We ran GGA-PBE on the (11-20) surface of Si3CGe2 in P3m1 (5.5 Å film) and found that its WF is 4.78 eV.
When neutral antisite In on the Ca sublattice in CaIn2As2 in P63/mmc, #194 (30-site supercell) is calculated with RPBE (remark: doubtful: the moment doesn't fit the electron count, so bands are partly filled on this k-mesh), the computed E_gap (HOMO-LUMO) is 0.000 eV.
When a sheet of α-GeSe in Pnma (2 layers) is calculated with rev-vdW-DF2, the valence band maximum below the vacuum level is 4.70 eV. Experiment gives GeSe (orthorhombic layered, Pnma) an ionisation energy of 5.48 eV (XPS).
We ran GGA-PBEsol on the (110) surface of NiRu in P4/mmm (7.2 Å film) and found that its WF is 5.09 eV.
We ran GGA-PBEsol on the (100) facet of ordered Si1.5Ge0.5C in I-4m2, #119 (d_slab = 4.9 Å) and found that its WF is 4.96 eV.
We ran LDA on the (010) facet of TiO2 in Pnma, #62 (d_slab = 3.7 Å) and found that its mean nearest-neighbour (NN) spacing is 1.800 angstrom, its extent of the slab's atomic coordinates along the surface normal is 2.446 angstrom and its shortest interatomic distance is 1.795 angstrom.
We ran r²SCAN on PaSb2 in P4/nmm, #129 and found that its density of states within about 0.2 eV of the Fermi energy is 0.979 states/eV per atom.
We ran GGA-PBEsol on the (100) facet of PbGeSSe in Pmn21, #31 (d_slab = 10.2 Å) and found that its computed direct gap Eg,dir is 0.727 eV.
We ran GGA-PBE on LiAg2Cu2Cl5 in Cm (remark: doubtful) and found that its directional harmonic mean hole mass ⟨1/mh*⟩⁻¹ is 2.692 m₀.
When the (11-20) facet of hexagonal MoP (d_slab = 8.0 Å) is calculated with GGA-PBEsol, the mean nearest-neighbour (NN) spacing is 2.401 angstrom, the extent of the slab's atomic coordinates along the surface normal is 6.657 angstrom and the shortest interatomic distance is 2.370 angstrom.
When AlBP2 in Pmc21, #26 is calculated with PBE+D3(BJ), the directional harmonic mean hole mass ⟨1/mh*⟩⁻¹ is 0.400 m₀.
We ran GGA-PBEsol on the (001) surface of fcc La in Fm-3m (12.8 Å film) (remark: doubtful) and found that its density of states within about 0.2 eV of the Fermi energy is 1.445 states/eV per atom.
When a (110)-oriented film of KHg2 (≈9 Å thick, Hg → Au substitution at the outermost Hg sites) is calculated with GGA-PBEsol, the WF is 3.17 eV.
When the (11-20) surface of HgZnSeTe in P3m1 (6.5 Å film) is calculated with r²SCAN, the mean nearest-neighbour (NN) spacing is 2.507 angstrom, the extent of the slab's atomic coordinates along the surface normal is 4.644 angstrom and the shortest interatomic distance is 2.377 angstrom.
We ran LDA on Sn3GeAsS2Cl in Pm and found that its E_form is -0.44 eV per atom.
When the (110) facet of rock salt TiN in Fm-3m, #225 (d_slab = 7.4 Å) is calculated with GGA-PBE, the density of states within about 0.2 eV of the Fermi energy is 0.509 states/eV per atom.
We ran GGA-PBE on the (110) surface of zinc-blende InP in F-43m (12.5 Å film) (remark: doubtful: it includes the strain energy of another functional's geometry) and found that its γ_surf is 0.58 J/m^2. As measured, the (110) surface of InP (F-43m) has a surface energy of 0.86 J/m² ((110) face, fracture surface energy).
We ran GGA-PBE on the (110) facet of WSiO4 in I41md, #109 (d_slab = 8.7 Å) (remark: doubtful: it includes the strain energy of another functional's geometry) and found that its γ_surf is 0.53 J/m^2.
When InAl4GaN6 in Pm, #6 is calculated with LDA (remark: doubtful: it includes the strain energy of another functional's geometry), the E_form is -1.21 eV per atom.
We ran PBE0 on Ge replacing Ga (site 1 of 2) in monoclinic Ga2Se3 (8.33% Ge substitution) (remark: doubtful) and found that its computed max. energy gap near EF is 1.191 eV. In the lab, undoped Ga2Se3 (β, Cc) shows a band gap of 1.98 eV (300 K, electrical).
When Ta replacing Ir in rutile-type IrO2 (1 out of 8) is calculated with PET-OMAD-S (machine-learned potential), the substitution energy is -5.88 eV.
We ran GGA-PBEsol on Te substituting for P (site 1 of 2) in In3P2Sb in P3m1 (1 in 8) (remark: doubtful: it includes the strain energy of another functional's geometry) and found that its substitution energy is 0.26 eV.
When AgBiO2 in R-3m, #166 is calculated with MACE-MPA-0 (machine-learned potential), the V/N is 18.9 Å³/atom.
We ran GGA-PBE on ScIn4AlN6 in Cm, #8 and found that its lattice parameter a is 12.78 angstrom, its lattice parameter b is 3.484 angstrom and its unit-cell edge length c is 8.254 angstrom.
We ran GGA-PBEsol on the (11-20) surface of Cd2Zn3S3Te2 in R3m (8.2 Å film) and found that its γ_surf is 0.21 J/m^2.
When CsRbSnClI5 in Imm2 is calculated with r²SCANh, the computed E_gap is 1.01 eV.
When the (010) surface of BiSb in P21/m (11.2 Å film) is calculated with PET-MAD-S 1.6 (machine-learned potential), the γ_surf is 0.55 J/m^2.
When a neutral missing Zn atom in ordered Mg0.5Zn0.5O in P-4m2, #115 (vs. pure elements, 32 atoms/cell) is calculated with optB88-vdW (remark: doubtful: it includes the strain energy of another functional's geometry), the formation enthalpy is 6.67 eV.
We ran PBE+D3(BJ) on neutral antisite Se on the Cl sublattice in ordered AlSeCl0.5Br0.5 in Pmm2, #25 (biaxially strained by -1.2% in the (001) plane (ordered-cell indices), supercell of 24 atoms) and found that its computed max. energy gap near EF is 1.061 eV and its computed E_gap (HOMO-LUMO) is 0.000 eV.
When a 2D sheet of ordered BiSbSe0.5Te2.5 in C2/m, #12 (3-layer-thick film) is calculated with LDA, the electron affinity (EA) is 4.85 eV.
We ran MACE-MPA-0 (machine-learned potential) on WC-type TaN and found that its bulk modulus B0 is 404 GPa. Experiment gives TaN (P-6m2) a bulk modulus of 351 GPa (powder, in situ high-pressure X-ray diffraction).
We ran AM05 on the (100) facet of PtPdSi2 in Pmn21, #31 (d_slab = 3.5 Å) and found that its density of states within about 0.2 eV of the Fermi energy is 0.634 states/eV per atom.